- rhombohedral ScTiN2 [R-3m]: HSE06 hybrid DFT calculated energy gap 0.0 eV
- hexagonal NbCu3 [P63/mmc]: PBEsol+DMFT calculated energy gap 0.0 eV
- orthorhombic Hg3ZnSeTe3 [Pmm2], ε_biax = +1.6% in the (001) plane: GAM calculated energy gap 0.0 eV
- trigonal Pb2ZnSSe2 [P-3m1]: HSE06 hybrid DFT calculated energy gap 0.5 eV
- trigonal MgCd2Se3 [P3m1]: evGW0@r²SCAN calculated energy gap 2.1 eV
- cubic HfFeIrAl [F-43m]: revTPSS calculated energy gap 0.3 eV
- Nd2AuZnSi2 [P-6m2], at 2 GPa: optB88-vdW+U+SOC calculated energy gap 0.0 eV
- hexagonal boron nitride (BN) [P-6m2], -3% strain applied along the [1-100] axis: HSE06 hybrid DFT calculated energy gap 5.7 eV; vs experimental value: unstrained BN (P-6m2): optical gap 6.04 eV (deep-UV cryogenic micro-photoluminescence of the exciton)